DFT results

Co2PdSn4 (#166); MACE-MPA-0 (machine-learned potential); c44 52.56 GPa; polycrystalline Poisson's ratio ν (Hill average) 0.325; polycrystalline longitudinal sound velocity 4.207 km/s; transverse sound velocity v_t of the polycrystalline aggregate 2.143 km/s; θ_D^el 266.2 K
Cs2LiRhF6 (#164); r2SCAN+D3(BJ) (remark: without LO-TO splitting); ω_max(Γ) 557 cm-1
BeZn2CdTe4 (#6); r2SCAN; softest optical mode frequency at q = 0 (negative if unstable) 42.65 cm-1
CsNaS (#131); AM05; computed band gap 1.2 eV
Cs2TlVSe4 (#121), at a pressure of 1 GPa; HSE06; computed band gap 2.4 eV
Cu3Zn (#25); MS-PBEl; mean density of states in a window of roughly ±0.2 eV centred on E_F 0.262 states/eV per atom; mean Fermi speed 9.926 10⁵ m/s
LiRh6Si4 (#187); r2SCAN+SOC; formation energy -0.8 eV/atom
TaPtAl (#74); HSE06; computed band gap 0.0 eV
V4Pd (#139); PBEsol; bulk modulus B_0 205 GPa
IrCuAl2 (#67); PBEsol (remark: doubtful); bulk resistivity at room temperature 26 uOhm cm
MgGa2SeSTe2 (P1); r2SCAN; V/N 28 Å³/atom
ZrSnPtS6 (#156); optPBE-vdW; formation energy -0.9 eV/atom
AgCuF6 (#149); PBEsol; computed band gap 0.0 eV
LiH (#160); r2SCAN; V/N 8 Å³/atom [experimental value: LiH (Fm-3m): volume = 8.45 Å³/atom (diffraction)]
AgSb (#11); optB88-vdW; V/N 23 Å³/atom
TiFe4Pd (#216), same cell size and shape as ZrFe4Pd; MS1 (remark: doubtful); total magnetic moment per atom 1.6 μB/atom